Task: estimate the hybrid DFT (HSE06) result for LiI (P63mc).
Answer: calculated band gap 5.48 eV
When LiI (P63mc) is measured, the optical gap is 6.12 eV (film, exciton spectrum).

Task: estimate the DD-r²SCANH with spin-orbit coupling result for SrLuCuS3 (Cmcm, orthorhombic).
Answer: calculated band gap 2.61 eV

Q: What does hybrid DFT (HSE06) give for In4SeS5 (P3m1)?
A: The calculated band gap is 2.07 eV.

Q: What does PBE0 give for Ba2CaSi4B2O14 (I-42m, tetragonal)?
A: The calculated band gap is 7.41 eV.

Task: estimate the an optimally tuned hybrid with spin-orbit coupling result for Ba2HfO4 (I4/mmm, tetragonal).
Answer: calculated band gap 5.51 eV

Task: estimate the B3LYP result for Mg7Hg9O16 (C2/m) (no spin).
Answer: calculated band gap 3.02 eV

Task: estimate the HSE06+D3 result for Li2CdGeS4 (Pmn21, orthorhombic).
Answer: calculated band gap 3.63 eV
Measurements on Li2CdGeS4 (Pmn21) find an optical gap of 3.1 eV (diffuse-reflectance spectroscopy).

Q: What does G0W0 with spin-orbit coupling give for Ba8Sb4H2O (I4/mmm, tetragonal)?
A: The calculated band gap is 1.31 eV.

Q: What does hybrid DFT (HSE06) give for NaLi2Bi (Fm-3m)?
A: The calculated band gap is 0.85 eV.

Q: What does r²SCAN+rVV10 give for ordered Cd0.125Zn0.875Se (F-43m, cubic)?
A: The calculated band gap is 1.66 eV.

Task: estimate the hybrid DFT (HSE06) result for TbTaO4 (I41/a) (remark: 4f levels left out).
Answer: calculated band gap 6.12 eV
Experimentally, TbTaO4 (C2/c) has a band gap of 4.0 eV (optical transmittance).

Q: What does hybrid DFT (HSE06) give for Cu2BeSnSe4 (I-4, tetragonal)?
A: The calculated band gap is 1.23 eV.

Q: What does r²SCAN+rVV10 give for Cd(C4H3O2N2)Cl·H2O (P21/c, monoclinic)?
A: The calculated band gap is 4.11 eV.

Task: estimate the DFT (r2SCAN) result for Zr2TaFe8Al (R3m, rhombohedral).
Answer: calculated band gap 0.00 eV

Q: What does hybrid DFT (HSE06) give for HgZn2S3 (Imm2, orthorhombic)?
A: The calculated band gap is 2.07 eV.

Q: What does hybrid DFT (HSE06) give for GeSi53 (F-43m, cubic)?
A: The calculated band gap is 1.13 eV.

Task: estimate the hybrid DFT (HSE06) result for chalcopyrite ZnSnAs2 (I-42d, tetragonal).
Answer: calculated band gap 0.70 eV
Experimentally, it has a band gap of 0.7 eV.

Q: What does DFT (r2SCAN) give for Hf3Co2Au3 (P-62m, hexagonal)?
A: The calculated band gap is 0.00 eV.

Task: estimate the hybrid DFT (HSE06) result for BaSr2In6O12 (P-6, hexagonal).
Answer: calculated band gap 3.51 eV

Task: estimate the r²SCAN+rVV10 result for AgMgInTe3 (C2221, orthorhombic).
Answer: calculated band gap 1.22 eV

Task: estimate the hybrid DFT (HSE06) result for SrLa4ON4 (I4/mmm, tetragonal).
Answer: calculated band gap 0.92 eV

Q: What does G0W0 with spin-orbit coupling give for ZrTaN3 (Pnma, orthorhombic)?
A: The calculated band gap is 0.42 eV.

Q: What does r²SCAN+rVV10 give for Zn2P2Se6 (C2/m, monoclinic)?
A: The calculated band gap is 1.63 eV.

Task: estimate the DFT (r2SCAN) result for BaMgSiO4 (P63, hexagonal).
Answer: calculated band gap 4.84 eV

Task: estimate the hybrid DFT (HSE06) result for Y16C7AsS8 (P-1, triclinic).
Answer: calculated band gap 0.00 eV

Q: What does G0W0 with spin-orbit coupling give for SrNb2O4 (Pbcm, orthorhombic)?
A: The calculated band gap is 1.92 eV.

Task: estimate the DFT (r2SCAN) result for Hf3Zn11 (Immm, orthorhombic).
Answer: calculated band gap 0.00 eV

Task: estimate the hybrid DFT (HSE06) result for Cs3TeF (Pm-3m, cubic).
Answer: calculated band gap 3.16 eV

Q: What does r²SCAN+rVV10 give for KAg3TiSe4 (P-43m, cubic)?
A: The calculated band gap is 1.52 eV.

Q: What does r²SCAN+U give for BiNi2BP2O10 (P21/m)?
A: The calculated band gap is 4.09 eV.

Task: estimate the hybrid DFT (HSE06) result for B6P (R-3m, rhombohedral).
Answer: calculated band gap 3.22 eV
In experiments on it, the band gap is 3.3 eV (300 K, indirect).

Q: What does hybrid DFT (HSE06) give for Ag16Hg8MnSn7Se32 (Cm)?
A: The calculated band gap is 0.00 eV.